At the MACE-MPA-0 (machine-learned potential) level, Co3Ni4Ge4 (space group P3m1) shows a volume of 12.4 Å3/atom.
According to PET-MAD-S 1.6+D3(BJ) (machine-learned potential), YGa₂N₃ (space group P3m1) has a volume of 13.4 Å3/atom.
According to PET-MAD-S 1.6 (machine-learned potential), TiTaAl₆ (space group Cmmm) (biaxially strained by -3% in the (001) plane) has a volume of 14.8 Å3/atom.
At the GGA-PBE level, ZnTiO₃ (space group Pm-3m) (at 3 gigapascals) shows a volume of 11.2 Å3/atom.
According to PBE+D3(BJ), Zn2SbBr (space group R3m) has a volume of 28.6 Å3/atom.
According to GGA-PBEsol, BaSrNb2O6 (space group P4/mmm) (-1.5% biaxial strain in the (001) plane) has a volume of 13.0 Å3/atom.
According to r²SCAN, MnGa4 (space group Im-3m) has a volume of 17.3 Å3/atom.
At the PET-MAD-S 1.6 (machine-learned potential) level, Cu₃TaSe₂S₂ (space group Cmm2) shows a volume of 21.8 Å3/atom.
At the GGA-PBEsol level, Ga₂AlAs₃ (space group Imm2) (+0.8% [010] uniaxial strain) shows a volume of 23.1 Å3/atom.
According to DFT-LDA, MgCoO2 (space group Pmmm) (+1% biaxial strain in the (100) plane) has a volume of 8.9 Å3/atom.
At the GGA-PBE level, ScAlO₃ (space group Cm) (biaxially strained by +1% in the (100) plane) shows a volume of 11.6 Å3/atom. When unstrained ScAlO3 (Pnma) is measured, the volume is 9.30 Å³/atom (293 K, diffraction).
At the GGA-PBEsol level, cotunnite-type PbBr₂ (space group Pnma) shows a volume of 29.8 Å3/atom. Experimentally, it has a volume of 30.32 Å³/atom (diffraction).
According to GGA-PBE, HfNbAlC (space group P63mc) has a volume of 15.6 Å3/atom.
At the PW91 level, TaAs₂ (space group C2/m) shows a volume of 18.4 Å3/atom.
At the GFN1-xTB (tight binding) level, Ga₃Al₃AsP₅ (space group P1) (at 1 gigapascals) shows a volume of 21.6 Å3/atom.
At the SevenNet-l3i5 (machine-learned potential) level, GeZr3O8 (space group I4/mmm) shows a volume of 10.9 Å3/atom. As measured, GeZr3O8 (I-42m) has a volume of 10.91 Å³/atom (diffraction).
At the SevenNet-l3i5 (machine-learned potential) level, Mn2PAs (space group P-6m2) shows a volume of 14.6 Å3/atom.
According to GGA-PBE, Sr₂PbNbO₆ (space group I4/m) has a volume of 14.9 Å3/atom.
At the GGA-PBEsol level, IrCo₆ (space group Cmcm) shows a volume of 11.7 Å3/atom.
At the GGA-PBEsol level, PdAuSn₈ (space group C222) (-0.8% [010] uniaxial strain) shows a volume of 24.1 Å3/atom.
According to r²SCAN+D3(BJ), GaAlBN₃ (space group Cm) (at 8 gigapascals) has a volume of 8.9 Å3/atom.
According to PET-OMat-S (machine-learned potential), SrRuNO2 (space group P4/mmm) has a volume of 12.4 Å3/atom.
According to PET-OMAD-S (machine-learned potential), SbPO₅ (space group C2/c) has a volume of 12.6 Å3/atom. In experiments on it, the volume is 12.35 Å³/atom (diffraction).
At the PBEsol+D3 level, CuAu-ordered Al₀.₅In₀.₅As (+1.6% [110] uniaxial strain) shows a volume of 25.0 Å3/atom.
At the SevenNet-l3i5 (machine-learned potential) level, Pd3Co3Si2 (space group Pmmm) shows a volume of 12.8 Å3/atom.
According to optB88-vdW, wurtzite Si₀.₅Ge₀.₅ (space group P6₃mc) has a volume of 22.2 Å3/atom.
According to LAK, La₂FeAlO₆ (space group Fm-3m) (remark: doubtful: the cell isn't fully relaxed) has a volume of 11.4 Å3/atom.
According to GGA-PBE, La2TaAsO8 (space group Cm) (-2% biaxial strain in the (001) plane) has a volume of 13.1 Å3/atom.
According to GGA-PBE, t-HfO₂ has a volume of 11.1 Å3/atom. Experiment gives HfO2 (P21/c) a volume of 11.53 Å³/atom (diffraction).
According to PBE+D3, ordered Hg₀.₅Zn₀.₅Te (space group P-4m2) has a volume of 31.7 Å3/atom.
At the SevenNet-l3i5 (machine-learned potential) level, WCo2Ni2Si7 (space group R3m) (+1% biaxial strain in the (0001) plane) shows a volume of 13.5 Å3/atom.
According to LAK, Sn₂ScTaO₆ (space group Fm-3m) (at 5 gigapascals) has a volume of 13.4 Å3/atom.